Formula; Symmetry; Case; Theory; Result; experimental value
rhombohedral BTO; -; -; DFT-PBEsol; "length of lattice vector a 5.658 Å; length of lattice vector c 6.956 Å; crystallographic density Dx 6.025 g/cc; average nearest-neighbour interatomic distance 2.061 Å; minimum first-shell distance around Ba 2.771 Å; distance from Ba to its farthest first-shell neighbor 2.903 Å"; "a = 5.655, c = 6.955 Å (diffraction); BaTiO3 (phase II): density 6.02 g/cm³ (calculated density, as from X-ray cell)"
KFeRuF6; Imma; -; PBE+U; "length of lattice vector a 7.311 Å; lattice parameter b 7.505 Å; length of lattice vector c 10.70 Å"; -
AlBN2; Pmma; -; rev-vdW-DF2; "length of lattice vector a 6.759 Å; lattice parameter b 2.755 Å; length of lattice vector c 5.013 Å; crystallographic density Dx 2.341 g/cc; average nearest-neighbour interatomic distance 1.542 Å"; -
PtHgO2; P2_1/c; uniaxially strained by +1% along [010]; DFT-PBEsol; "length of lattice vector a 4.974 Å; lattice parameter b 4.508 Å; length of lattice vector c 5.404 Å; crystallographic density Dx 11.91 g/cc; average nearest-neighbour interatomic distance 2.032 Å; minimum first-shell distance around O 1.994 Å"; -
Ba2ZrTiO6; Pmm2; biaxially strained by -2.25% in the (001) plane; DFT-PBE; "length of lattice vector a 4.054 Å; lattice parameter b 8.012 Å; length of lattice vector c 4.346 Å; crystallographic density Dx 5.995 g/cc; average nearest-neighbour interatomic distance 2.129 Å; minimum first-shell distance around O 1.809 Å"; -
Ta3NbC4; C2/m; +1% biaxial strain in the (001) plane; DFT (r2SCAN); "length of lattice vector a 10.59 Å; lattice parameter b 3.191 Å; length of lattice vector c 5.449 Å; crystallographic density Dx 12.52 g/cc; average nearest-neighbour interatomic distance 2.229 Å; minimum first-shell distance around Ta 2.223 Å"; -
Mg8FeCoO10; Cm; -; PBE+U; "length of lattice vector a 5.759 Å; lattice parameter b 3.310 Å; length of lattice vector c 25.77 Å; lattice parameter β (conventional cell) 90.40 °"; -
Ga2InP2As; Imm2; uniaxially strained by -0.8% along [100]; DFT-PBEsol; "length of lattice vector a 3.946 Å; lattice parameter b 12.01 Å; length of lattice vector c 5.684 Å; crystallographic density Dx 4.822 g/cc; average nearest-neighbour interatomic distance 2.403 Å; minimum first-shell distance around In 2.545 Å"; -
AlBiFe2O6; R3; uniaxially strained by -1.5% along [0001]; DFT-PBEsol; "length of lattice vector a 5.219 Å; length of lattice vector c 13.65 Å; crystallographic density Dx 6.865 g/cc; average nearest-neighbour interatomic distance 1.964 Å; minimum first-shell distance around O 1.909 Å; distance from O to its farthest first-shell neighbor 2.124 Å"; -
PdCoSe2; R-3m; biaxially strained by -1.2% in the (0001) plane; DFT-PBE; "length of lattice vector a 3.349 Å; length of lattice vector c 22.57 Å; crystallographic density Dx 7.346 g/cc; average nearest-neighbour interatomic distance 2.370 Å; minimum first-shell distance around Pd 2.419 Å; distance from Pd to its farthest first-shell neighbor 2.419 Å"; -
Au2In3Sb; R3m; biaxially strained by -1% in the (0001) plane; DFT-PBEsol; "length of lattice vector a 4.588 Å; length of lattice vector c 23.44 Å; crystallographic density Dx 10.03 g/cc; average nearest-neighbour interatomic distance 2.831 Å; minimum first-shell distance around Au 2.818 Å; distance from Au to its farthest first-shell neighbor 2.995 Å"; -
Si2CO6; C222; -; DFT-PBEsol; "length of lattice vector a 4.900 Å; lattice parameter b 8.133 Å; length of lattice vector c 5.261 Å; crystallographic density Dx 2.601 g/cc; average nearest-neighbour interatomic distance 1.482 Å; minimum first-shell distance around Si 1.613 Å"; -